Simulation summary

[r2SCAN+rVV10] silver tin fluoride Ag2SnF7 (C2/c): density = 5.95 g/cm³, energy above competing phases = 16 meV/atom, cohesive energy = 3.60 eV/atom
[r2SCAN with independent particles and HSE06's gap, at 589 nm] La3Al5O12 garnet, gap: HSE06, wavelength: 589, thickness: 500: refractive index at 589 nm, if that lies below the direct gap = 1.86, birefringence at 589 nm, if that lies below the direct gap = 0.000
[r²SCAN] Fe-Ni compound Fe3Ni13 (P4/mmm): magnetic moment = 1.16 μB/atom
[r²SCAN] Mn-Fe-Al compound MnFeAl (P4/nmm): formation energy = -0.19 eV/atom
[r²SCAN] cesium manganese hydride Cs3MnH5 (I4/mcm): shear modulus = 8 GPa, Young's modulus = 21 GPa
[r²SCAN] tin fluoride SnF3 (Fm-3m): density = 3.54 g/cm³, energy above competing phases = 36 meV/atom, cohesive energy = 4.04 eV/atom
[r²SCAN] pyrochlore Bi2Ru2O7(110) slab: work function = 4.58 eV
[r²SCAN] Ag2 O6 Te1 Zr1 (R-3): density = 7.16 g/cm³, energy above competing phases = 2 meV/atom, cohesive energy = 4.67 eV/atom
[r²SCAN] Tb-Fe-Al compound TbFe2Al (P-3m1), (10-10)-oriented surface: work function = 3.33 eV
[r2SCAN+rVV10] O9 Te4 (R-3): shear modulus = 30 GPa, Young's modulus = 76 GPa
[r²SCAN] H1 O3 Rb1 Te1 (P-1): bulk modulus = 16 GPa
[r2SCAN+U] As1 Bi1 Ni1 O5 (P-1): largest atomic moment = 1.71 μB, magnetisation = 0.00 T, lead of parallel spins over the best other order = -4 meV per magnetic atom
[r²SCAN] Ti-Mn-Al compound Ti2Mn4Al3 (P-3m1): formation energy = -0.31 eV/atom
[r²SCAN] rocksalt LaP: volume = 28.0 Å³/atom [experimental value: volume = 27.18 Å³/atom (diffraction)]
[r²SCAN] As1 Nd1 O1 Zn1 (P4/nmm): formation energy = -2.00 eV/atom
[r²SCAN] Y3PbC (Pm-3m): volume = 23.6 Å³/atom